r2SCAN run on W6B [C2/m] finished: magnetic moment = 0.00 μ_B/atom
r2SCAN run on CoGaAl2 [Cm] finished: volumetric mass density = 5.29 g cm⁻³, energy relative to competing phases = 20 meV/atom, atomisation energy per atom = 3.99 eV per atom, total DOS at the Fermi energy = 0.27 per eV per atom
r²SCAN+rVV10 run on bismuth arsenide (BiAs) [C2/m] finished: enthalpy of formation = 0.01 eV per atom
r2SCAN run on Ga2InMnTi4 [P4/mmm], (201)-oriented surface finished: specific surface energy = 1.47 J m-2
r²SCAN+rVV10 run on CrZrSe3F [P21/m] finished: atomic volume = 22.2 Å^3/atom
HSE06 run on hematite (ferric oxide) finished: atomic volume = 10.0 Å^3/atom; vs measured: volume = 10.06 Å³/atom (diffraction)
r²SCAN+rVV10 run on SbSc2Te3 [C2/m] (remark: the magnetic order is undecided) finished: site magnetic moment (max.) = 0.15 Bohr magnetons, spontaneous magnetization = 0.00 T, absolute spin polarisation at the Fermi level = 0.00 %, lowest energy among non-FM spin configurations, referenced to FM = -3 meV per magnetic atom
PBEsol run on Ti5Co2NiC5 [Pmma] finished: volumetric mass density = 5.95 g cm⁻³, energy relative to competing phases = 72 meV/atom, total DOS at the Fermi energy = 0.55 per eV per atom
r²SCAN+U run on BiO4W [C2/m] finished: enthalpy of formation = -1.79 eV per atom
HSE06 run on Sr2TmRuO6 [P21/c] (remark: 4f levels left out) finished: theoretical band gap Eg = 2.33 eV
r²SCAN+rVV10 run on AlFe2Sb [P-6m2] finished: magnetic moment = 0.00 μ_B/atom
HSE06 run on Cr7LaNi6O18 [R-3] finished: site magnetic moment (max.) = 2.49 Bohr magnetons, spontaneous magnetization = 0.00 T, lowest energy among non-FM spin configurations, referenced to FM = -36 meV per magnetic atom
r²SCAN+rVV10 run on HgGa2S2 [P63/mmc] finished: enthalpy of formation = -0.58 eV per atom
r2SCAN run on HfLa2O4 [Cmce] finished: enthalpy of formation = -3.36 eV per atom
HSE06 with spin-orbit coupling run on Cd8O7Te [Fm-3m] finished: HSE06 energy separation between the Fermi level and the nearest Weyl or Dirac point = 0.01 eV, ΔkW of the Weyl points nearest EF (HSE06) = 0.00 Å⁻¹, minimum bandgap over a sphere centred on the nearest Weyl or Dirac node, calculated with HSE06 = 0.002 eV, log₁₀(ne/cm⁻³) at 300 K from HSE06 = 19.5
r²SCAN+rVV10 run on Hf2O6Te [C2/c] finished: enthalpy of formation = -2.80 eV per atom
r2SCAN run on AlCMo2 MAX phase finished: atomic volume = 13.2 Å^3/atom
r2SCAN run on Sr3SnOSe4 [Pnma] finished: volumetric mass density = 4.75 g cm⁻³, energy relative to competing phases = 148 meV/atom, atomisation energy per atom = 4.22 eV per atom
r2SCAN run on Cr5Te8 [P-3m1] finished: volumetric mass density = 6.30 g cm⁻³, atomisation energy per atom = 3.17 eV per atom, total DOS at the Fermi energy = 0.324 per eV per atom
r2SCAN run on AlMo3N5 [P4/nmm] finished: atomic volume = 11.5 Å^3/atom
r²SCAN+U run on BiFe2O6Sb [Cm] finished: enthalpy of formation = -1.53 eV per atom
r2SCAN run on AuRhS2 [R-3m] finished: G-modulus = 36 GPa, modulus of elasticity = 99 GPa
r²SCAN+rVV10 run on Cu4O4Sn [P1] finished: site magnetic moment (max.) = 0.60 Bohr magnetons, spontaneous magnetization = 0.00 T, absolute spin polarisation at the Fermi level = 0.00 %, lowest energy among non-FM spin configurations, referenced to FM = -70 meV per magnetic atom
r2SCAN run on CInMg2 [P4/mmm] finished: volumetric mass density = 3.62 g cm⁻³, energy relative to competing phases = 292 meV/atom, atomisation energy per atom = 3.16 eV per atom, total DOS at the Fermi energy = 0.27 per eV per atom
r2SCAN run on Ba2Cu3O7Sr [Pmmm] finished: atomic volume = 13.6 Å^3/atom
PBEsol run on Fe2Ge3LiRh4Ti2 [P-3m1] finished: enthalpy of formation = -0.65 eV per atom
r²SCAN+rVV10 run on Ni3Sb4Ti [P-3m1] finished: volumetric mass density = 8.19 g cm⁻³, atomisation energy per atom = 4.20 eV per atom, total DOS at the Fermi energy = 0.531 per eV per atom
r2SCAN run on Co4KO8 [I4/m] finished: G-modulus = 49 GPa, modulus of elasticity = 135 GPa
r²SCAN+U run on F5FeMn [P21/c] finished: theoretical Eg (direct) = 1.92 eV
r2SCAN run on CaCoCrVSe6 [P312] finished: site magnetic moment (max.) = 2.89 Bohr magnetons, spontaneous magnetization = 0.21 T, absolute spin polarisation at the Fermi level = 88 %, lowest energy among non-FM spin configurations, referenced to FM = 33 meV per magnetic atom
r²SCAN+U run on Cl6CoTh [P21/c] finished: enthalpy of formation = -1.96 eV per atom
r²SCAN+U run on rutile iron(II) fluoride [P42/mnm] finished: site magnetic moment (max.) = 3.45 Bohr magnetons, spontaneous magnetization = 0.00 T, lowest energy among non-FM spin configurations, referenced to FM = -19 meV per magnetic atom; vs measured: ordered moment = 3.93 μB (rutile, single crystal, for Fe, high-energy nonresonant magnetic x-ray diffraction); FeF2 (amorphous): saturation moment per atom = 1.3 μB (film, approximate; saturated at high field, below 21 K, magnetization)